Calculated properties

Cu3Au-type Pt<sub>3</sub>In, substitutional Hg impurity at the In site, substituted fraction x = 1/8
functional: HISS
DOS within ~0.4 eV of E<sub>F</sub>: 0.550 states/eV per atom

hexagonal NbIrIn (space group P-62m), (10-10)-oriented surface, thickness t = 20.0 Å
functional: r2SCAN+D3(BJ)+SOC
DOS within ~0.2 eV of E<sub>F</sub>: 0.504 states/eV per atom

tetragonal HfZrNi<sub>2</sub>Ge<sub>4</sub> (space group P4mm), substitutional Mn impurity at the Ni site, substituted fraction x = 1/8
functional: r2SCAN meta-GGA
cell parameter a: 3.792 Å
c-axis lattice parameter: 8.891 Å
doped-site bond distance d<sub>avg</sub>, averaged over the 12 nearest neighbours: 2.670 Å
change in average atomic volume: 0.013 %

monoclinic RbTl<sub>2</sub>InBr<sub>4</sub> (space group P2/m)
functional: r2SCAN meta-GGA
cell parameter a: 8.241 Å
b: 4.760 Å
c-axis lattice parameter: 8.241 Å

tetragonal aluminium nitride (AlN) (space group P4<sub>2</sub>/mnm)
functional: PET-MAD-S 1.6 (machine-learned potential)
elastic stiffness constant C<sub>44</sub>: 108.2 GPa
Poisson's ratio (Hill): 0.263
Vickers hardness (empirical model): 15.64 GPa
v<sub>L</sub> (polycrystal): 10.13 km s⁻¹
transverse elastic wave velocity in the polycrystal: 5.740 km s⁻¹
Debye temperature Θ<sub>D</sub> from the average sound velocity: 859.1 K
experimental value: AlN (P63mc): Poisson's ratio 0.25 (ceramic, hot-pressed), transverse speed of sound 6.4 km/s (from the single-crystal elastic constants); AlN (hexagonal, P63mc): microindentation hardness 12 GPa; AlN (wurtzite, P63mc): longitudinal speed of sound 10127 m/s, or 10.127 km/s, Debye temperature 680 °C

CaTlSbCl6 (space group P312), (11-20) surface, 14.0 Å film
functional: r2SCAN meta-GGA
ionisation energy: 6.82 eV

triclinic Co<sub>4</sub>Pt<sub>6</sub>Ni<sub>2</sub>Cu<sub>3</sub>Au (space group P1)
functional: MACE-MPA-0 (machine-learned potential)
bulk modulus: 201 GPa

tetragonal Rb<sub>2</sub>TeCl<sub>4</sub>I<sub>2</sub> (space group I4/m)
functional: DFT (PBEsol)
Debye temperature Θ<sub>D</sub> from the average sound velocity: 113.2 K